Calculated properties

At the BEEF-vdW level, Ca3WO6 (P21/c) shows a formation energy of -2.87 eV per atom. Experiment gives it a formation enthalpy of -2933 kJ/mol (298 K).
According to MS2, monoclinic MoO2 (P21/c) has a magnetic moment of 0.00 μB per atom.
At the revPBE level, CeB6 (Pm-3m) shows an incompressibility of 163 GPa. In the lab, it shows a bulk modulus of 166 GPa (simple cubic hexaboride, 300 K, x-ray diffraction under pressure).
At the B3LYP level, chalcopyrite AgGaSe2 shows a computed minimum vertical gap between the valence and conduction bands of 1.44 eV. In experiments on it, the band gap is 1.83 eV.
At the RPBE level, YbAs (Fm-3m) shows an Yb spin moment of 0.00 μB. Measurements on it find an ordered moment of 0.82 μB (for Yb).
According to LDA, hcp Gd (P63/mmc) has a V/N of 28.9 Å^3/atom. When it is measured, the volume is 33.10 Å³/atom (diffraction).
According to optB86b-vdW, LiCrGe2O6 pyroxene has a computed minimum vertical gap between the valence and conduction bands of 1.85 eV.
According to LDA, NbSbO4 (Pna21) has a computed minimum vertical gap between the valence and conduction bands of 2.62 eV. In experiments on it, the band gap is 3.1 eV (powder, diffuse reflectance).
At the vdW-DF2 level, ZnMn2O4 (I41/amd) (remark: in its own antiferromagnetic order) shows a magnetic moment of 0.00 μB per atom.
At the GGA-PBE level, pyrite-type SiAs2 shows a formation energy of 0.04 eV per atom. In the lab, SiAs2 (Pbam) shows a formation enthalpy of -11.1 kJ/mol (298 K, direct synthesis drop calorimetry).
According to PBE0, chalcopyrite ZnSiP2 has an a of 5.399 Å and a cell parameter along the c axis of 10.456 Å. Experimentally, it has a = 5.399, c = 10.45 Å (chalcopyrite, single crystal X-ray diffraction).
According to HSE06+D3, alpha-Al2O3 has a modulus of elasticity in shear (isotropic) of 172 GPa, a tensile modulus (isotropic) of 426 GPa, a ν_iso of 0.235, an elastic constant C11 of 519 GPa, an elastic constant C12 of 171 GPa and an elastic constant C13 of 129 GPa. Measurements on Al2O3 (R-3c) find a shear modulus of 145 GPa (ceramic, 99% alumina, sintered, not fully dense, sonic method), a Young's modulus of 400 GPa (corundum), a Poisson's ratio of 0.22 (α (corundum), 293 K), a C11 of 497 GPa (trigonal, single crystal, 298 K, adiabatic), a C12 of 164 GPa (trigonal (-3m), single crystal) and a C13 of 114 GPa (sapphire, single crystal).